CuZn3 (P63/mmc)
functional: DFT (r2SCAN)
total magnetic moment per atom: 0.00 μB/atom

RhSeCl (P6₃mc, No. 186), start: r²SCAN
functional: GW (G₀W₀@r2SCAN)
calculated E_g: 2.08 eV
measured: band gap 1.4 eV (powder, 295 K, transmission EELS onset)